According to r2SCAN, Co6P [P4/mmm, No. 123] has a calculated band gap of 0.00 eV.
At the r2SCAN level, Mg24Lu5 [I-43m, No. 217] shows a calculated band gap of 0.00 eV.
According to HSE06, Y3PS3 [R3c, No. 161] has a calculated band gap of 1.57 eV.
At the r²SCAN+rVV10 level, GaAgP2S6 [P2/c, No. 13] shows a calculated band gap of 1.69 eV.
At the HSE06 level, Al2GeAs2Te [R3m, No. 160] shows a calculated band gap of 0.85 eV.
According to HSE06, MnMgCs2F6 [P4/mmm, No. 123] has a calculated band gap of 6.55 eV.
According to r²SCAN+rVV10, CsBr2F [Cm] has a calculated band gap of 2.01 eV.
According to r2SCAN, SnCo4Mn3 [Im-3m, No. 229] has a calculated band gap of 0.00 eV.
At the HSE06 level, SnCsIBr2 [P4/mbm, No. 127] shows a calculated band gap of 0.85 eV. As measured, SnCsIBr2 (alloy, Pm-3m) has a band gap of 1.65 eV (optical absorption onset).
At the r²SCANh level, NbRb2SCl5 [Cm, No. 8] shows a calculated band gap of 2.96 eV.
At the HSE06 level, KBPO4F [Cc, No. 9] shows a calculated band gap of 8.42 eV.
At the r²SCAN+rVV10 level, GeSeS [Pmm2, No. 25] shows a calculated band gap of 0.27 eV.